Formula & Symmetry & Theory & Volume [Å³ per atom] & measured \\
\hline
K$_4$Mg$_3$ZnAs$_4$ & P-42m & DFT (r2SCAN) & 25.9 & - \\
Pt$_2$TiO$_6$ & P4$_2$/mnm & r2SCAN+U & 10.8 & - \\
Ti$_2$O & P4$_2$/mnm & DFT (r2SCAN) & 12.2 & - \\
Sc2TcNi & Fm-3m & r2SCAN+rVV10 & 15.9 & - \\
NaLaAlSbO$_6$ & R3 & DFT (r2SCAN) & 11.3 & - \\
Si & P42/ncm & DFT (r2SCAN) & 20.8 & Si (Fd-3m): volume 20.02 Å³/atom (300 K, diffraction) \\
MgGa$_2$S$_4$ & Fd-3m & r2SCAN+rVV10 & 19.3 & MgGa2S4 (C2/c): volume 20.81 Å³/atom (diffraction) \\
CdZnP4 & Cc & DFT (r2SCAN) & 22.1 & - \\
Pd$_6$HfO$_8$ & Fm-3m & DFT (r2SCAN) & 14.3 & - \\
Cs$_3$MoO$_4$ & Pnma & r2SCAN+U & 24.6 & - \\
LaY$_3$NiTe$_4$ & R3m & DFT (r2SCAN) & 27.8 & - \\
LiMn$_3$Te$_4$ & Pm-3m & DFT (r2SCAN) & 24.2 & - \\
GaAl$_3$S$_6$ & Pc & DFT (r2SCAN) & 21.9 & - \\
Ti$_3$O$_4$ & I4$_1$md & r2SCAN+U & 11.5 & - \\
Mn$_2$TiO$_6$ & P1 & r2SCAN+U & 10.2 & - \\
ScGaTi$_2$TaSbO$_{12}$ & Cm & DFT (r2SCAN) & 11.0 & - \\